1. LaCrTeO$_{6}$ (P$\bar{3}$1c, #163): r2SCAN enthalpy of formation -2.3 eV per atom
2. MnUN$_{2}$ (Pmmn, #59): r2SCAN calculated band-gap energy 0.0 eV
3. Ba$_{2}$SrAg$_{3}$P$_{3}$ (P$\bar{6}$2m, #189), element: Sr: PBEsol, harmonic DFT-PBEsol per-axis ⟨u²⟩^(1/2) of Sr at T = 298 K 0.107 Å
4. Ba$_{4}$O$_{3}$(OH)$_{2}$ (P$\bar{3}$m1, #164): HSE06 calculated direct band gap 3.81 eV
5. MoSBr (F$\bar{4}$3m, #216): DD-r²SCANH with spin-orbit coupling DD-r2SCANH minimum direct gap minus fundamental gap 0.03 eV
6. WO$_{3}$ (P4mm, #99): r²SCAN+rVV10 enthalpy of formation -2.3 eV per atom [experiment: WO3 (P21/c): formation enthalpy = -2.179 eV/atom (298 K)]
7. RbAlC$_{4}$ (P6$_{2}$22, #180): r2SCAN enthalpy of formation 0.2 eV per atom
8. Nb$_{4}$Co$_{2}$C (Fd$\bar{3}$m, #227): r2SCAN maximum local magnetic moment 1.52 μ_B, magnetization 0.42 T, absolute value of the spin polarization at E$_{F}$ 40 %, ferromagnetic stabilization energy relative to the lowest competing magnetic order 38 meV per magnetic atom
9. BaZnSn$_{2}$Se$_{6}$ (P1, #1): r²SCAN+rVV10 enthalpy of formation -0.9 eV per atom
10. Sr$_{3}$Fe$_{4}$O$_{7}$ (Cmmm, #65): r²SCAN+U maximum local magnetic moment 3.37 μ_B, magnetization 0.00 T, ferromagnetic stabilization energy relative to the lowest competing magnetic order -114 meV per magnetic atom
11. NaVO(PO$_{4}$) (Cmme, #67): r2SCAN maximum local magnetic moment 0.69 μ_B, magnetization 0.00 T, ferromagnetic stabilization energy relative to the lowest competing magnetic order -1 meV per magnetic atom
12. LiAsF$_{4}$ (C2, #5): HSE06 calculated band-gap energy 6.6 eV
13. LiCaAuGe (F$\bar{4}$3m, #216): PBE enthalpy of formation -0.5 eV per atom
14. LiCaBi (Pnma, #62): r²SCAN+rVV10 calculated band-gap energy 0.8 eV
15. GdNiP (P6$_{3}$/mmc, #194): r2SCAN volume per atom 17 Å^3/atom
16. Tl$_{3}$Ni$_{2}$MnCl$_{9}$ (R$\bar{3}$m, #166): r²SCAN+U+rVV10 net magnetization 0.0 μ_B/atom
17. Ga$_{2}$Cr$_{3}$O$_{8}$ (R$\bar{3}$m, #166): r²SCAN+U maximum local magnetic moment 2.26 μ_B, magnetization 0.69 T, absolute value of the spin polarization at E$_{F}$ 100 %, ferromagnetic stabilization energy relative to the lowest competing magnetic order 6 meV per magnetic atom
18. Mg$_{3}$CoNi$_{2}$ (Fd$\bar{3}$m, #227), double counting: fixed, kelvin: 600: PBEsol+DMFT at 600 K with a fixed double counting, paramagnetic E$_{g}$ (DMFT, paramagnetic) 0.0 eV, DMFT quasiparticle mass enhancement m*/m$_{b}$ 1.8, γ per formula unit (DMFT) 28.0 mJ/(mol K²), largest dynamically screened local magnetic moment along a single axis in the paramagnetic phase (DMFT) 0.6 μ_B, largest equal-time local moment ⟨m_z²⟩^(1/2) from dynamical mean-field theory (DMFT) 1.49 μ_B
19. KPbF$_{3}$ (R3c, #161): a fit to the RPA's screening (on r²SCAN's bands) reciprocal screening length 1.25 Å⁻¹
20. NiCoF$_{5}$ (C2, #5): r²SCAN+U net magnetization 0.0 μ_B/atom
21. MgZnB$_{2}$O$_{5}$ (P$\bar{1}$, #2): r²SCAN+rVV10 enthalpy of formation -2.5 eV per atom
22. CsCr$_{5}$Te$_{2}$Se$_{6}$ (C2/m, #12): r2SCAN maximum local magnetic moment 2.97 μ_B, magnetization 0.52 T, ferromagnetic stabilization energy relative to the lowest competing magnetic order 9 meV per magnetic atom
23. Ni$_{2}$Ge (Pnma, #62), spin-paired calculation: r2SCAN D$_{calc}$ 9.10 g/cm3, crystal binding energy relative to isolated atoms 4.65 eV per atom, density of states at the Fermi level 0.51 per eV per atom
24. Ca3Pt4Ga4 (I-43m): r2SCAN D$_{calc}$ 8.58 g/cm3, ΔE vs. competing phases 51 meV per atom, density of states at the Fermi level 0.27 per eV per atom
25. CrS (I4/mmm): r²SCAN+rVV10 D$_{calc}$ 3.67 g/cm3, crystal binding energy relative to isolated atoms 4.05 eV per atom, density of states at the Fermi level 0.062 per eV per atom [experiment: CrS (monoclinic, C2/c): density = 4.14 g/cm³; CrS (phase not stated): cohesive energy = 824 kJ/mol (heats of formation)]
26. Cs$_{2}$MgMnF$_{6}$ (P$\bar{6}$m2, #187): r²SCAN+U volume per atom 17 Å^3/atom
27. PdPtBr$_{4}$ (C2/c, #15): HSE06+D3 calculated band-gap energy 1.7 eV
28. MoBi$_{2}$ (I4/mcm, #140): r2SCAN net magnetization 0.0 μ_B/atom
29. ThI2Br2 (I41md): HSE06 calculated direct band gap 3.52 eV
30. CsLaCdTe$_{3}$ (Cmcm, #63): r2SCAN volume per atom 41 Å^3/atom [experiment: volume = 39.28 Å³/atom (293 K, diffraction)]
31. KTlPb (P6$_{3}$/mmc, #194): HSE06 net magnetization 0.0 μ_B/atom
32. AcTaO4 (P2/c): r2SCAN D$_{calc}$ 8.86 g/cm3, ΔE vs. competing phases 32 meV per atom, crystal binding energy relative to isolated atoms 7.31 eV per atom